DFT results

Cr [Im-3m], (311) surface, 11.5 Å film
functional: MACE-MPA-0 (machine-learned potential)
surface formation energy: 3.71 J m⁻²
expt.: Cr (bcc, Im-3m): mean surface energy = 2.2 J/m²

3C-GaP, gallium-site scandium (Sc_{Ga}), 1 of 16 replaced
functional: HSE
calculated width of the largest electronic gap close to EF: 2.268 eV
calculated E_gap (HOMO-LUMO): 2.268 eV
expt.: undoped GaP (cubic, F-43m): band gap = 2.26 eV (300 K)

UCuSb2 [P4/nmm], (101) surface, 11.7 Å thick film
functional: N12
net magnetization: 0.61 Bohr magnetons per atom

CsCrTe2 [R3m], neutral cesium-site vacancy (V_{Cs}), 28 atoms/cell
functional: revTPSS
remark: doubtful: the moment doesn't fit the electron count, so bands are partly filled on this k-mesh
cell spin magnetic moment: 20.4 Bohr magnetons
largest single-site spin moment (m_max): 3.229 Bohr magnetons

Sc3SiSe2 [C2/c], (010) surface, 17.2 Å thick film
functional: HSE
work function φ: 3.69 eV

NiSeS [P213], (001) surface, 5.7 Å thick film
functional: HISS
remark: doubtful
electron affinity χ: 4.57 eV

CsLiSeO4 [F-43m]
functional: GGA-PBEsol
remark: doubtful
mh* (harmonic average over directions): 2.739 m₀

La5As3PSb [Cm]
functional: GGA-PBEsol
heat of formation: -1.47 eV atom⁻¹

HfTiGe [P4/nmm], neutral germanium-site vacancy (V_{Ge}), supercell size: 24 atoms, reference: pure elements
functional: HSE
remark: doubtful: it includes the strain energy of another functional's geometry
E_form: 4.34 eV

Cr3Fe3GeAs2 [P31m]
functional: GGA-PBEsol
unit-cell edge length a: 5.894 angstrom
unit-cell parameter c: 3.675 angstrom

YScN2 [P-3m1], C substituting for N (next to 6 Y), 1 in 24
functional: MS1
remark: doubtful: the moment doesn't fit the electron count, so bands are partly filled on this k-mesh
cell spin magnetic moment: 0.625 Bohr magnetons
largest single-site spin moment (m_max): 0.212 Bohr magnetons

BeZnTe2 [I-42d], (110) surface, 6.2 Å thick film
functional: TM
calculated Eg^dir: 1.781 eV

VZn2Ga [P4/mmm], neutral V-on-Zn antisite, 32-atom cell, from the pure elements
functional: DFT-LDA
remark: doubtful: it includes the strain energy of another functional's geometry
E_form: 0.56 eV

Hg3S2F2 [I213]
functional: HSE
unit-cell edge length a: 8.310 angstrom
expt.: a = 8.14 Å

CaAlSiN3 [P21], (100) surface, 14.7 Å thick film
functional: r²SCAN
surface formation energy: 1.62 J m⁻²

Ga2Al2N3P [R3m], neutral nitrogen-on-phosphorus antisite (N_{P}), 32 atoms/cell
functional: r²SCAN
electronic DOS in a window of about ±0.4 eV centered on the Fermi energy: 0.034 states/eV per atom

La3Rh9P2 [P-3m1], phosphorus-site arsenic (As_{P}), 1 of 4 replaced
functional: r²SCAN+SOC
electronic DOS in a window of about ±0.4 eV centered on the Fermi energy: 0.609 states/eV per atom

HfPt2O6 [P-31m], (10-11) surface, 12.5 Å film
functional: r²SCAN
ionisation energy: 6.21 eV

TiTe [P4/nmm], neutral tellurium-site vacancy (V_{Te}), in the titanium-rich limit, using a cell of 32 atoms
functional: r²SCAN
remark: doubtful: it includes the strain energy of another functional's geometry
E_form: 1.01 eV

CoPTe [Pca21]
functional: mBEEF
electron band mass: 1.21 m₀

SmB2C2 [P4/mbm]
functional: r²SCAN
net magnetization: 1.12 Bohr magnetons per atom

CuIn4 [C2/m], neutral nitrogen interstitial (N_{i}), 30 atoms/cell
functional: N12
electronic DOS in a window of about ±0.4 eV centered on the Fermi energy: 0.392 states/eV per atom

Co2AgSn4 [R-3m]
functional: BEEF-vdW
remark: doubtful: it includes the strain energy of another functional's geometry
heat of formation: 0.03 eV atom⁻¹

K2NaInBr4 [P2/m], sodium-site magnesium (Mg_{Na}), 1 of 4 replaced
functional: r²SCAN+rVV10
cell spin magnetic moment: 1 Bohr magnetons
largest single-site spin moment (m_max): 0.078 Bohr magnetons